rhombohedral LaGaO3 (R-3c): calculated and measured properties

Volume: calculated: PET-OMAD-S (machine-learned potential) 11.95 Å³/atom; DFT-LDA 11.39 Å³/atom; r²SCANh 11.7 Å³/atom; CHGNet 0.3.0 (machine-learned potential) 12.16 Å³/atom; r²SCAN+D3(BJ)-ATM 11.72 Å³/atom; PET-OMat-S (machine-learned potential) 12.19 Å³/atom; DFT (PBEsol) 11.7 Å³/atom; HSE06 hybrid DFT 11.75 Å³/atom; SevenNet-l3i5+D3(BJ) (machine-learned potential) 11.92 Å³/atom; r2SCAN meta-GGA 11.79 Å³/atom; SCAN+rVV10 11.74 Å³/atom; DFT (PBE) 12.19 Å³/atom; r²SCAN+U 11.79 Å³/atom; SevenNet-0 (machine-learned potential) 12.16 Å³/atom | lab: 11.91 Å³/atom (diffraction)
Lattice constant c: calculated: DFT-LDA 13.16 Å; r2SCAN meta-GGA 13.35 Å; HSE06 hybrid DFT 13.32 Å; DFT (PBEsol) 13.27 Å; DFT (PBE) 13.46 Å | lab: 13.54 Å (high-temperature, LaAlO3 type, high-temperature phase, hexagonal axes)
Lattice constant a: calculated: r2SCAN meta-GGA 5.531 Å; DFT (PBE) 5.599 Å; DFT (PBEsol) 5.526 Å; DFT-LDA 5.477 Å; HSE06 hybrid DFT 5.526 Å | lab: 5.543 Å (trigonal); 5.579 Å (high-temperature, LaAlO3 type, high-temperature phase, hexagonal axes)